First-principles data

Compound & Space group & System & Theory & Cell volume per atom [A^3/atom] & measured \\
\hline
YPdCd2 & Cmcm & - & DFT-r2SCAN & 21.5 & - \\
Cu8PdAl15O32 & C2/m, monoclinic & - & r²SCAN+U & 9.5 & - \\
Na2ZnGeO4 & Pc, monoclinic & - & DFT-HSE06 & 13.4 & volume 13.26 Å³/atom (diffraction) \\
Tl2BaO2 & R-3m, rhombohedral & - & DFT-r2SCAN & 23.1 & - \\
In2Ge2Te & R-3m & - & r²SCAN+rVV10 & 30.6 & - \\
ZrCu2Al5 & I4/mmm, tetragonal & - & DFT-r2SCAN & 15.0 & - \\
Cu24Ta8TeSe31 & R3m, rhombohedral & - & r²SCANh & 23.1 & - \\
LuY7Ni4F32 & Cm, monoclinic & - & r²SCAN+U & 12.9 & - \\
Ta5GaSn2 & I4/mcm, tetragonal & - & DFT-PBEsol & 17.8 & - \\
Sc2W3Ge4 & Pnma & - & DFT-r2SCAN & 16.4 & - \\
Sr8CaAu6 & R-3, rhombohedral & spin-restricted & DFT-r2SCAN & 32.8 & - \\
DyCr(BO3)2 & R-3, rhombohedral & - & r²SCAN+U & 10.2 & - \\
W2N3 & P63/mmc & - & r²SCAN+rVV10 & 11.1 & - \\
TbPt4Ag & Cmmm & - & DFT-r2SCAN & 18.5 & - \\
USnTe4 & Cmc2_1, orthorhombic & - & r²SCAN+rVV10 & 34.4 & - \\
Zn8PtSc15O32 & C2/m, monoclinic & - & DFT-HSE06 & 11.9 & - \\
ordered Hg0.75Zn0.25Se & I-42m, tetragonal & - & r²SCAN+rVV10 & 27.2 & - \\
C6N16 & P6_3/m, hexagonal & - & r²SCAN+rVV10 & 12.0 & volume 12.27 Å³/atom (190 K, diffraction) \\
Au2SbS2 & C2/m & - & r²SCAN+rVV10 & 24.2 & - \\
AuInTe2 & I-42m & - & DFT-r2SCAN & 34.9 & - \\
BiCd2O2(AsO4) & Cmc2_1, orthorhombic & - & r²SCAN+rVV10 & 13.8 & - \\
ScHfCN & R3m, rhombohedral & - & DFT-r2SCAN & 12.1 & - \\
HoRuGe & Pnma, orthorhombic & - & DFT-r2SCAN & 18.3 & - \\
Hf2Ga3 & Fdd2 & - & DFT-r2SCAN & 17.4 & volume 17.53 Å³/atom (diffraction) \\